Li2Pb9(P4O13)2(P2O7)2 (P-1): theory against experiment

Volume. Calculations give 13.65 Å³/atom with r²SCAN. Measurements give 13.73 Å³/atom (296 K, diffraction).